GFN1-xTB (tight binding) gives B5N2As3 in Imm2, No. 44 (at 16 GPa) a volume per atom of 9.4 Å^3/atom. PBE predicts that VTaNbC3 in P3m1, No. 156 has a volume per atom of 10.6 Å^3/atom. PBE predicts that Ge3Si3N8 in P-6, No. 174 (+1.5% biaxial strain in the (0001) plane) has an electron effective mass m* of 0.35 m₀. PBE gives GeSi3 in P2/m, No. 10 (+1% uniaxial strain along [100]) a computed band gap of 0.25 eV. MACE-MPA-0 (machine-learned potential) predicts that MgZn4S5 in I-4m2, No. 119 has a G_VRH of 27.58 GPa, a VRH Young's modulus of 72.86 GPa, an elastic stiffness c11 of 116.1 GPa, an elastic stiffness c12 of 28.96 GPa, an elastic stiffness c13 of 57.35 GPa and an elastic stiffness c33 of 90.61 GPa. LDA gives Nb6Zn7 in R-3m, No. 166 (-3% biaxial strain in the (0001) plane) a volume per atom of 14.2 Å^3/atom. Stillinger-Weber (force field) predicts that cinnabar-type cadmium(II) telluride has a lowest zone-centre optic mode frequency (negative when imaginary) of 22.34 cm⁻¹. GW (G0W0 from PBE) predicts that MgO in F-43m has a computed band gap of 5.76 eV. In the lab, MgO (Fm-3m) shows a band gap of 7.77 eV (reflectance). r2SCAN predicts that Cd2SSe in Cm, No. 8 has a total energy with respect to the Cm configuration with 44% unlike-atom pairs of 1.301 meV/atom. PBEsol gives Co4InGe3 in R3, No. 146 a volume per atom of 12.7 Å^3/atom. r2SCAN+rVV10 predicts that Mo4SSe3Te4 in Pm (-1.6% uniaxial strain along [010]) has a length of lattice vector a of 5.923 Å, a b lattice parameter of 3.353 Å, a cell length c of 13.66 Å, a theoretical density of 7.121 g/cc, a mean nearest-neighbour (NN) spacing of 2.564 Å and a min. Se–1NN distance of 2.535 Å. PBE predicts that InGaO3 in Cm, No. 8 (-1% uniaxial strain along [010]) has a length of lattice vector a of 12.95 Å, a b lattice parameter of 3.243 Å, a cell length c of 6.140 Å, a theoretical density of 6.104 g/cc, a mean nearest-neighbour (NN) spacing of 1.967 Å and a min. O–1NN distance of 1.901 Å. B3LYP predicts that Ruddlesden-Popper distrontium titanate (+1.5% biaxial strain in the (100) plane) has a computed band gap of 3.77 eV. Experiment gives unstrained Sr2TiO4 (Ruddlesden-Popper n=1 layered perovskite, tetragonal, I4/mmm) a band gap of 3.33 eV (powder, UV-Vis diffuse reflectance). SCAN predicts that FeNi in Pm-3m, No. 221 (on the lattice of FePd) has a DOS near E_F (about ±0.2 eV) of 1.590 states/eV per atom, an average v_F of 2.557 10⁵ m/s, a degree of spin polarisation around E_F of -81.29 % and a maximum site-projected spin moment of 3.311 Bohr magnetons. In the lab, unstrained FeNi (alloy, Fm-3m) shows an ordered moment of 2.6 μB (for Fe, neutron diffuse scattering). PBEsol predicts that HfSnO4 in P4/mmm, No. 123 has a lowest zone-centre optic mode frequency (negative when imaginary) of -360.1 cm⁻¹. MACE-MPA-0 (machine-learned potential) gives Ba2ZrSnO6 in P4/mmm a G_VRH of 82.26 GPa, a VRH Young's modulus of 206.5 GPa, an elastic stiffness c11 of 259.5 GPa, an elastic stiffness c12 of 78.11 GPa, an elastic stiffness c13 of 80.86 GPa and an elastic stiffness c33 of 267.4 GPa. PBEsol gives PtAl in R-3m a theoretical density of 12.56 g/cc, a mean nearest-neighbour (NN) spacing of 2.622 Å, a length of lattice vector a of 2.897 Å, a cell length c of 12.12 Å and a mean distance between the platinum site and the 12 closest atoms of 2.759 Å. Experiment gives PtAl (P213) a density of 12.8 g/cm³ (X-ray). MACE-MPA-0 (machine-learned potential) gives GaAs (gallium monoarsenide) (-3% biaxial strain in the (001) plane) (remark: without LO-TO splitting) a top zone-centre optical mode of 258 cm⁻¹. In experiments on unstrained GaAs (F-43m), the highest zone-centre phonon is 267.5 cm⁻¹ (zone-centre TO phonon). SevenNet-l3i5 (machine-learned potential) predicts that AuHgGe8 in C222, No. 21 has a bulk modulus of 57 GPa. PBE predicts that orthorhombic strontium tin oxide in Pnma, No. 62 has a length of lattice vector a of 5.819 Å, a b lattice parameter of 8.191 Å, a cell length c of 5.785 Å, a theoretical density of 6.127 g/cc, a mean nearest-neighbour (NN) spacing of 2.181 Å and a closest interatomic contact involving tin of 2.095 Å. Measurements on SrSnO3 (Pnma) find a = 5.703, b = 8.065, c = 5.711 Å (powder XRD, on the paper's own axes) and a density of 6.56 g/cm³ (orthorhombic, powder, X-ray density). revTPSS predicts that CaPbZr2O6 in I-42m, No. 121 (remark: doubtful) has an electron effective mass m* of 0.49 m₀. MACE-MPA-0 (machine-learned potential) gives Mo9PtCoCu in P4mm, No. 99 a bulk modulus of 238 GPa. PBE gives AuCuPb4Sn4 in C2, No. 5 (-1% biaxial strain in the (001) plane) a volume per atom of 27.1 Å^3/atom. PBE gives YAlO3 (yttrium monoaluminate) in R-3c, No. 167 a hole conductivity effective mass (directional harmonic mean) of 0.943 m₀.